crystal  space group  system  method  remark  result  experiment
BN  P-6m2  sheet, 3-layer slab  HSEsol  -  ionization potential (IP) 6.61 eV  -
CrTaHfN3 (010)  Imm2  film thickness 8.7 Å  PET-OMat-S (machine-learned potential)  -  E_surf 1.28 J m⁻²  -
CdI2-type SnSe2  -  -  PBE+D3(BJ)  -  theoretical VBM–CBM gap 0.33 eV  band gap = 1.21 eV (1T layered hexagonal (trigonal), 77.6 K, scanning tunneling spectroscopy)
Al7Ga (11-20)  R-3m  film thickness 4.1 Å  LDA  -  avg. NN distance rNN 2.812 Å; separation of the film's two opposite outermost atomic planes 2.928 Å; shortest interatomic distance d_min 2.802 Å  -
ZrS2  P-3m1  sheet, 3-layer slab  LDA  -  theoretical lowest direct bandgap 1.505 eV  -
BiGa  -  (110) film, roughly 13 angstroms thick  PBEsol  -  unit cell dimension a 4.474 Å; lattice parameter b 6.327 Å; avg. NN distance rNN 2.732 Å; thickness between the outermost atoms 11.80 Å  -
Sn2HfS4Se2  -  neutral V_Se center (next to 3 Sn) in a sheet, calculated in a cell of 27 atoms  HSE06  doubtful  CBM depth below vacuum 5.15 eV  -
Sb2Te3  R-3m  neutral H interstitial, 35-atom cell, Sb-rich  LDA  -  formation energy E_f 0.79 eV  -
C15 V2Zr  -  Hf_Zr center, sublattice concentration 1/8  rev-vdW-DF2  -  D(E) averaged from about 0.4 eV below to about 0.4 eV above EF 1.619 states/eV per atom  -
Sc5YN6  C2/m  -  PBE  -  average volume per atom 12.1 Å3/atom  -
RhNiAs2Se6  C2  -  LDA  -  average volume per atom 21.2 Å3/atom  -
CoCuSn2  P-3m1  (10-10) surface, 13.8 Å film  PBE  -  D(E) averaged from about 0.2 eV below to about 0.2 eV above EF 0.688 states/eV per atom  -
GaAlIn6Te7S  Cm  -  MACE-MPA-0 (machine-learned potential)  -  average volume per atom 33.0 Å3/atom  -
CuTlSe2  I-42d  (110) surface, 8.3 Å film  PBEsol  -  ionization potential (IP) 4.94 eV  -
ZrHfBe10  P6/mmm  -  r²SCAN  -  unit cell dimension a 4.540 Å; unit-cell edge length c 6.898 Å  -
Pb2ZrHfBa4O12  I4/mmm  -  MACE-MPA-0 (machine-learned potential)  -  Voigt–Reuss–Hill shear modulus 67.95 GPa; aggregate Young's modulus Y (VRH) 172.1 GPa; maximum zone-centre vibrational frequency of the computational cell 701.0 cm^-1  -